Simulation summary

r2SCAN predicts that monoclinic bismuth manganese sulfide Bi2MnS4 [C2/m] has an electron effective mass of 0.40 mₑ. When CaCu2O3 (orthorhombic pseudo-ladder, Pmmn) is measured, the ordered moment is 0.2 μB (single crystal, for Cu, neutron diffraction). r2SCAN+U predicts that orthorhombic calcium copper oxide CaCu2O3 [Cmmm] has a largest sphere-integrated spin magnetic moment of 0.59 μ_B.